When Ta$_{4}$RuS$_{8}$ (space group P$\bar{3}$m1) is calculated with PBE+D3(BJ), the density is 7.974 g/cm³, the ⟨d$_{NN}$⟩ is 2.448 angstrom, the cell parameter a is 3.324 angstrom, the lattice parameter c is 23.54 angstrom and the mean distance d$_{avg}$ of the 6 nearest atoms from the Ru site is 2.378 angstrom.
We ran DFT (PBE) on Cd$_{3}$Ga (space group R$\bar{3}$m) and found that its density is 7.732 g/cm³ and its mean distance d$_{avg}$ of the 12 nearest atoms from the Ga site is 3.122 angstrom.
We ran PBE+D3(BJ) on V2S3Te (space group P3m1) and found that its density is 4.967 g/cm³, its ⟨d$_{NN}$⟩ is 2.400 angstrom, its cell parameter a is 3.230 angstrom, its lattice parameter c is 12.05 angstrom and its mean distance d$_{avg}$ of the 6 nearest atoms from the V site is 2.433 angstrom.
We ran DFT (PBE) on Cu2Te (space group C2/c) and found that its density is 5.657 g/cm³, its ⟨d$_{NN}$⟩ is 2.510 angstrom, its cell parameter a is 4.540 angstrom, its length of lattice vector b is 7.788 angstrom, its lattice parameter c is 8.458 angstrom and its ∠(a, c) of the conventional cell is 90.53 degrees. As measured, Cu2Te (hexagonal, P6/mmm) has a density of 7.41 g/cm³ (calculated (X-ray) density).
When AgAlB$_{4}$C$_{4}$ (space group P2/m) is calculated with DFT (PBE), the density is 3.876 g/cm³, the ⟨d$_{NN}$⟩ is 1.686 angstrom, the cell parameter a is 4.718 angstrom, the length of lattice vector b is 2.769 angstrom, the lattice parameter c is 7.657 angstrom and the ∠(a, c) of the conventional cell is 104.4 degrees.
When TlCuAl2O4 (space group P-6m2) is calculated with DFT (PBE), the density is 6.786 g/cm³, the ⟨d$_{NN}$⟩ is 1.973 angstrom, the cell parameter a is 2.943 angstrom, the lattice parameter c is 12.59 angstrom and the mean distance d$_{avg}$ of the 2 nearest atoms from the Tl site is 2.532 angstrom.
When NaNbO$_{3}$ (space group Pm$\bar{3}$m) is calculated with DFT (PBEsol), the density is 4.442 g/cm³, the ⟨d$_{NN}$⟩ is 2.134 angstrom, the cell parameter a is 3.942 angstrom and the mean distance d$_{avg}$ of the 12 nearest atoms from the Na site is 2.788 angstrom. As measured, NaNbO3 (Pm-3m) has a = 3.93 Å (phase I, cubic, approximate, high-temperature phase). As measured, NaNbO3 (Pbcm) has a density of 4.57 g/cm³ (theoretical (X-ray) density).
When greenockite (CdS) is calculated with DFT (PBE), the density is 4.632 g/cm³, the ⟨d$_{NN}$⟩ is 2.561 angstrom, the cell parameter a is 4.188 angstrom, the lattice parameter c is 6.817 angstrom and the mean distance d$_{avg}$ of the 4 nearest atoms from the S site is 2.562 angstrom. Experiment gives CdS (P63mc) a density of 4.82 g/cm³ (greenockite, hexagonal) and a = 4.137, c = 6.716 Å (300 K).
We ran DFT (PBEsol) on Pb2ZrSnO6 (space group Amm2) and found that its density is 8.503 g/cm³, its ⟨d$_{NN}$⟩ is 2.137 angstrom, its cell parameter a is 4.127 angstrom, its length of lattice vector b is 8.210 angstrom, its lattice parameter c is 8.303 angstrom and its mean distance d$_{avg}$ of the 5 nearest atoms from the Sn site is 2.054 angstrom.
We ran rVV10 on WSeTe (space group P6$_{3}$mc) and found that its density is 9.070 g/cm³, its ⟨d$_{NN}$⟩ is 2.646 angstrom, its cell parameter a is 3.472 angstrom, its lattice parameter c is 13.69 angstrom and its mean distance d$_{avg}$ of the 6 nearest atoms from the W site is 2.674 angstrom.
When rock-salt ZrC (space group Fm$\bar{3}$m) is calculated with DFT (PBE), the density is 6.561 g/cm³, the ⟨d$_{NN}$⟩ is 2.355 angstrom, the cell parameter a is 4.710 angstrom and the mean distance d$_{avg}$ of the 6 nearest atoms from the Zr site is 2.355 angstrom. In experiments on it, the density is 6.56 g/cm³ (fcc) and a = 4.689 Å (NaCl type).
We ran DFT (PBEsol) on GaInO3 (space group R-3) and found that its density is 6.896 g/cm³, its ⟨d$_{NN}$⟩ is 1.988 angstrom, its cell parameter a is 5.242 angstrom, its lattice parameter c is 14.12 angstrom and its mean distance d$_{avg}$ of the 6 nearest atoms from the In site is 2.194 angstrom.
We ran DFT (PBEsol) on CaHgZnO3 (space group Cm) (at 8 GPa) and found that its density is 8.003 g/cm³, its ⟨d$_{NN}$⟩ is 2.096 angstrom and its mean distance d$_{avg}$ of the 4 nearest atoms from the Ca site is 2.309 angstrom.
When ordered CuCl$_{0.5}$I$_{0.5}$ (space group R$\bar{3}$m) is calculated with DFT (LDA), the density is 6.590 g/cm³, the ⟨d$_{NN}$⟩ is 2.595 angstrom, the cell parameter a is 3.781 angstrom, the lattice parameter c is 17.67 angstrom and the mean distance d$_{avg}$ of the 6 nearest atoms from the Cu site is 2.636 angstrom.
We ran DFT (r2SCAN) on Hf$_{2}$TiNbN$_{4}$ (space group Imma) (Imma order with 62% unlike pairs) and found that its density is 10.58 g/cm³, its ⟨d$_{NN}$⟩ is 2.204 angstrom, its cell parameter a is 6.279 angstrom, its length of lattice vector b is 8.852 angstrom and its lattice parameter c is 6.254 angstrom.
When B1 ScN (-1.2% uniaxial strain along [110]) is calculated with DFT (PBEsol), the density is 4.433 g/cm³, the ⟨d$_{NN}$⟩ is 2.221 angstrom, the shortest bond length from N to its first coordination sphere is 2.221 angstrom, the d$_{max}$ from N to its first coordination shell is 2.238 angstrom and the mean transverse strain ε$_{trans}$ is 0.227 %. Measurements on unstrained ScN (cubic, Fm-3m) find a density of 4.21 g/cm³ (theoretical density).
When W$_{7}$Ta (space group C2/m) is calculated with DFT (PBE), the density is 18.65 g/cm³, the ⟨d$_{NN}$⟩ is 2.758 angstrom, the cell parameter a is 5.536 angstrom, the length of lattice vector b is 9.038 angstrom, the lattice parameter c is 5.541 angstrom and the ∠(a, c) of the conventional cell is 109.5 degrees.
When HfZr$_{2}$N$_{3}$ (space group P2$_{1}$/m) is calculated with DFT (PBE), the density is 9.326 g/cm³, the ⟨d$_{NN}$⟩ is 2.265 angstrom, the cell parameter a is 5.613 angstrom, the length of lattice vector b is 3.226 angstrom, the lattice parameter c is 7.923 angstrom and the ∠(a, c) of the conventional cell is 90.12 degrees.
We ran DFT (PBE) on In$_{2}$GaAl$_{4}$As$_{7}$ (space group Imm2) and found that its density is 4.394 g/cm³, its ⟨d$_{NN}$⟩ is 2.507 angstrom, its cell parameter a is 4.142 angstrom, its length of lattice vector b is 29.00 angstrom, its lattice parameter c is 5.863 angstrom and its mean distance d$_{avg}$ of the 4 nearest atoms from the As site is 2.540 angstrom.
We ran DFT (PBEsol) on MgBe4SSe4 (space group Imm2) and found that its density is 3.786 g/cm³, its ⟨d$_{NN}$⟩ is 2.231 angstrom, its cell parameter a is 3.660 angstrom, its length of lattice vector b is 3.680 angstrom, its lattice parameter c is 26.59 angstrom and its mean distance d$_{avg}$ of the 4 nearest atoms from the Mg site is 2.466 angstrom.
When vacancy-ordered double perovskite Rb$_{2}$SnCl$_{6}$ is calculated with DFT (PBEsol), the density is 3.272 g/cm³, the ⟨d$_{NN}$⟩ is 2.691 angstrom, the cell parameter a is 10.06 angstrom and the mean distance d$_{avg}$ of the 6 nearest atoms from the Sn site is 2.443 angstrom. Experiment gives it a = 10.12 Å (K2PtCl6 type (J11)).
We ran r2SCAN+D3(BJ) on PtSTe (space group R3m) and found that its density is 9.067 g/cm³, its ⟨d$_{NN}$⟩ is 2.582 angstrom, its cell parameter a is 3.760 angstrom, its lattice parameter c is 15.92 angstrom and its mean distance d$_{avg}$ of the 6 nearest atoms from the Pt site is 2.591 angstrom.
When MoRe (space group R$\bar{3}$m) is calculated with DFT (PBE), the density is 15.20 g/cm³, the ⟨d$_{NN}$⟩ is 2.790 angstrom, the cell parameter a is 2.790 angstrom, the lattice parameter c is 13.72 angstrom and the minimum nearest-neighbour distance for Mo is 2.790 angstrom.
When hexagonal WC (space group P$\bar{6}$m2) is calculated with DFT (PBE), the density is 15.45 g/cm³, the ⟨d$_{NN}$⟩ is 2.207 angstrom, the cell parameter a is 2.922 angstrom, the lattice parameter c is 2.847 angstrom and the mean distance d$_{avg}$ of the 6 nearest atoms from the W site is 2.207 angstrom. When it is measured, the density is 15.7 g/cm³ (simple hexagonal) and a = 2.905, c = 2.838 Å (powder, X-ray diffraction at 1 bar).
We ran DFT (PBEsol) on B2 ZnAg and found that its density is 9.517 g/cm³, its ⟨d$_{NN}$⟩ is 2.698 angstrom, its cell parameter a is 3.115 angstrom and its mean distance d$_{avg}$ of the 8 nearest atoms from the Zn site is 2.698 angstrom. Experimentally, it has a = 3.162 Å (CsCl type (B2)).
When Pb$_{2}$SnZrS$_{2}$O$_{4}$ (space group I4/m) is calculated with DFT (LDA), the density is 7.656 g/cm³, the ⟨d$_{NN}$⟩ is 2.301 angstrom, the cell parameter a is 5.684 angstrom, the lattice parameter c is 10.10 angstrom and the mean distance d$_{avg}$ of the 8 nearest atoms from the Pb site is 2.910 angstrom.
When AlCu (space group R-3m) is calculated with DFT (PBEsol), the density is 5.610 g/cm³, the ⟨d$_{NN}$⟩ is 2.586 angstrom, the cell parameter a is 2.755 angstrom, the lattice parameter c is 12.23 angstrom and the mean distance d$_{avg}$ of the 12 nearest atoms from the Al site is 2.670 angstrom. Measurements on AlCu (η, C2/m) find a density of 5.31 g/cm³.
We ran DFT (r2SCAN) on GeNbCSn (space group Pmm2) and found that its density is 6.251 g/cm³, its ⟨d$_{NN}$⟩ is 2.254 angstrom, its cell parameter a is 3.294 angstrom, its length of lattice vector b is 3.780 angstrom, its lattice parameter c is 6.320 angstrom and its mean distance d$_{avg}$ of the 2 nearest atoms from the Nb site is 2.083 angstrom.
When GeZrTi2O8 (space group P-4m2) is calculated with DFT (PBEsol), the density is 5.330 g/cm³, the ⟨d$_{NN}$⟩ is 1.921 angstrom, the cell parameter a is 3.398 angstrom, the lattice parameter c is 10.46 angstrom and the mean distance d$_{avg}$ of the 4 nearest atoms from the Ge site is 1.898 angstrom.
We ran DFT (PBEsol) on Gd$_{2}$CuO$_{4}$ (space group I4/mmm) and found that its density is 8.372 g/cm³, its ⟨d$_{NN}$⟩ is 2.118 angstrom, its cell parameter a is 3.858 angstrom, its lattice parameter c is 11.78 angstrom and its mean distance d$_{avg}$ of the 8 nearest atoms from the Gd site is 2.438 angstrom. When it is measured, a = 3.892, c = 11.878 Å (295 K, X-ray diffraction).
When delafossite CuYO$_{2}$ (space group R$\bar{3}$m) is calculated with DFT (r2SCAN), the density is 4.990 g/cm³, the ⟨d$_{NN}$⟩ is 1.933 angstrom, the cell parameter a is 3.531 angstrom, the lattice parameter c is 17.06 angstrom and the mean distance d$_{avg}$ of the 6 nearest atoms from the Y site is 2.282 angstrom. In experiments on it, a = 3.53, c = 17.13 Å (3-layer polytype, powder).
We ran DFT (PBE) on Na$_{2}$WO$_{4}$ (space group Cmcm) and found that its density is 4.392 g/cm³, its ⟨d$_{NN}$⟩ is 1.948 angstrom, its cell parameter a is 6.353 angstrom, its length of lattice vector b is 9.637 angstrom, its lattice parameter c is 7.256 angstrom and its mean distance d$_{avg}$ of the 4 nearest atoms from the W site is 1.794 angstrom.